DFT results

LiVH₂ (P4/mmm) by r2SCAN => maximum atomic magnetic moment μ_max 1.76 μ_B, μ0M 0.00 T, Fermi-level spin polarization magnitude 0.0 %, E(lowest non-FM order) − E(FM) -569 meV per magnetic atom
UTi₂ (R3m) by r²SCAN+D4 => maximum atomic magnetic moment μ_max 1.22 μ_B, μ0M 0.00 T, Fermi-level spin polarization magnitude 0.0 %, E(lowest non-FM order) − E(FM) -5 meV per magnetic atom
Cs₂FeF₅ (P4/mmm) by r²SCAN+U => maximum atomic magnetic moment μ_max 4.05 μ_B, μ0M 0.00 T, E(lowest non-FM order) − E(FM) -46.6 meV per magnetic atom
XA-type Fe₂NiAl by PBE => maximum atomic magnetic moment μ_max 2.63 μ_B, μ0M 1.19 T, Fermi-level spin polarization magnitude 2 %, E(lowest non-FM order) − E(FM) 79 meV per magnetic atom [measured: saturation moment per atom 1.115 μB (inverse Heusler, Hg2CuTi type, SQUID magnetometry)]
La2FeO2S2 (Ibam) by r2SCAN => maximum atomic magnetic moment μ_max 3.27 μ_B, μ0M 0.00 T, E(lowest non-FM order) − E(FM) -4 meV per magnetic atom
BaCo₂Ga₂ (I4/mmm) by r2SCAN => maximum atomic magnetic moment μ_max 1.41 μ_B, μ0M 0.00 T, Fermi-level spin polarization magnitude 0.0 %, E(lowest non-FM order) − E(FM) -56.8 meV per magnetic atom
ZnMn₂O₄ (I4₁/amd) by HSE06 => maximum atomic magnetic moment μ_max 3.30 μ_B, μ0M 0.00 T, E(lowest non-FM order) − E(FM) -51 meV per magnetic atom
Ba₂La₂Cu₄O₉ (P4mm) by r2SCAN => maximum atomic magnetic moment μ_max 0.69 μ_B, μ0M 0.00 T, Fermi-level spin polarization magnitude 0.0 %, E(lowest non-FM order) − E(FM) -71 meV per magnetic atom
CrTcSbO₆ (P4̄2₁m) by r²SCAN+U => maximum atomic magnetic moment μ_max 2.41 μ_B, μ0M 0.00 T, E(lowest non-FM order) − E(FM) -68 meV per magnetic atom
MnCo₄Al₃ (Im3̄m) by PBE => maximum atomic magnetic moment μ_max 2.73 μ_B, μ0M 0.50 T, Fermi-level spin polarization magnitude 94 %, E(lowest non-FM order) − E(FM) 126 meV per magnetic atom
NaCrO₂(SO₄) (Ama2) by r²SCAN+U => maximum atomic magnetic moment μ_max 0.76 μ_B, μ0M 0.00 T, E(lowest non-FM order) − E(FM) -14 meV per magnetic atom
GdWB₄ (Cmmm) by PBE => maximum atomic magnetic moment μ_max 6.86 μ_B, μ0M 0.00 T, Fermi-level spin polarization magnitude 0.0 %, E(lowest non-FM order) − E(FM) -1 meV per magnetic atom
CrS₃ (Pnnm) by r2SCAN => maximum atomic magnetic moment μ_max 2.70 μ_B, μ0M 0.00 T, E(lowest non-FM order) − E(FM) -14.5 meV per magnetic atom
Mn₂Co₃Sb (P3̄m1) by r2SCAN => maximum atomic magnetic moment μ_max 3.38 μ_B, μ0M 1.53 T, Fermi-level spin polarization magnitude 100 %, E(lowest non-FM order) − E(FM) 90 meV per magnetic atom
CdFeF₄ (I4₁/amd) by r2SCAN => maximum atomic magnetic moment μ_max 3.58 μ_B, μ0M 0.00 T, E(lowest non-FM order) − E(FM) -8 meV per magnetic atom
CrH₂ (Pnma) by PBEsol => maximum atomic magnetic moment μ_max 0.66 μ_B, μ0M 0.00 T, Fermi-level spin polarization magnitude 0.0 %, E(lowest non-FM order) − E(FM) -9 meV per magnetic atom
AgFeCl6 (P2/m) by r²SCAN+U => maximum atomic magnetic moment μ_max 4.05 μ_B, μ0M 0.00 T, E(lowest non-FM order) − E(FM) -6 meV per magnetic atom
HgCr2Se4 (Fd-3m) by r2SCAN => maximum atomic magnetic moment μ_max 2.95 μ_B, μ0M 0.44 T, E(lowest non-FM order) − E(FM) 17 meV per magnetic atom [measured: ordered moment 3 μB (for Cr, 2 K, saturation magnetization per Cr ion), saturation moment per atom 0.806 μB (spinel)]
CoTaTe₂ (P2₁/c) by r2SCAN => maximum atomic magnetic moment μ_max 1.11 μ_B, μ0M 0.00 T, Fermi-level spin polarization magnitude 0.0 %, E(lowest non-FM order) − E(FM) -29 meV per magnetic atom
L12-ordered CoNi₃ by r2SCAN => maximum atomic magnetic moment μ_max 1.95 μ_B, μ0M 1.12 T, Fermi-level spin polarization magnitude 77 % [measured: CoNi3 (Fm-3m): ordered moment 1.9 μB (for Co, neutron diffraction), saturation moment per atom 0.9 μB (extrapolated to 0 K and infinite field, magnetic induction)]
NiV₂Br₆ (P3̄1m) by r2SCAN (remark: the magnetic order is undecided) => maximum atomic magnetic moment μ_max 2.54 μ_B, μ0M 0.20 T, E(lowest non-FM order) − E(FM) -44 meV per magnetic atom
MnCo₂P (Fm3̄m) by r2SCAN => maximum atomic magnetic moment μ_max 3.35 μ_B, μ0M 1.61 T, Fermi-level spin polarization magnitude 100 %, E(lowest non-FM order) − E(FM) 189 meV per magnetic atom
Y2Mn7O10 (Pm) by r²SCAN+U (remark: the magnetic order is undecided) => maximum atomic magnetic moment μ_max 4.17 μ_B, μ0M 0.22 T, E(lowest non-FM order) − E(FM) -129 meV per magnetic atom
Eu3PI3 (P21/m) by r²SCAN+rVV10 (remark: the magnetic order is undecided) => maximum atomic magnetic moment μ_max 6.85 μ_B, μ0M 0.98 T, Fermi-level spin polarization magnitude 100 %, E(lowest non-FM order) − E(FM) 2 meV per magnetic atom
Li₂EuSiO₄ (I4̄2m) by r²SCAN+rVV10 => maximum atomic magnetic moment μ_max 6.73 μ_B, μ0M 0.93 T, E(lowest non-FM order) − E(FM) 2 meV per magnetic atom
Sc₂Fe₃Ir (R3̄m) by r2SCAN => maximum atomic magnetic moment μ_max 2.75 μ_B, μ0M 0.84 T, Fermi-level spin polarization magnitude 29 %, E(lowest non-FM order) − E(FM) 88 meV per magnetic atom
NaCuO₂ (R3̄m) by r2SCAN => maximum atomic magnetic moment μ_max 1.00 μ_B, μ0M 0.00 T, E(lowest non-FM order) − E(FM) -2 meV per magnetic atom
Li₂FeF₄ (P2₁/c) by r²SCAN+U => maximum atomic magnetic moment μ_max 3.44 μ_B, μ0M 0.00 T, E(lowest non-FM order) − E(FM) -12 meV per magnetic atom
Cs₂CrP₂ (P4₂/m) by r²SCAN+rVV10 => maximum atomic magnetic moment μ_max 1.85 μ_B, μ0M 0.00 T, E(lowest non-FM order) − E(FM) -13 meV per magnetic atom
FeAl2O3(AsO4) (Cm) by r²SCAN+U => maximum atomic magnetic moment μ_max 3.88 μ_B, μ0M 0.00 T, E(lowest non-FM order) − E(FM) -10 meV per magnetic atom
Ra2LaOsO6 (P63mc) by r2SCAN => maximum atomic magnetic moment μ_max 1.34 μ_B, μ0M 0.00 T, E(lowest non-FM order) − E(FM) -18 meV per magnetic atom
Sr2CuWO6 (I4/m) by PBE => maximum atomic magnetic moment μ_max 0.59 μ_B, μ0M 0.00 T, E(lowest non-FM order) − E(FM) -15 meV per magnetic atom [measured: ordered moment 0.57 μB (for Cu, at 3 K, by neutron diffraction, on a powder)]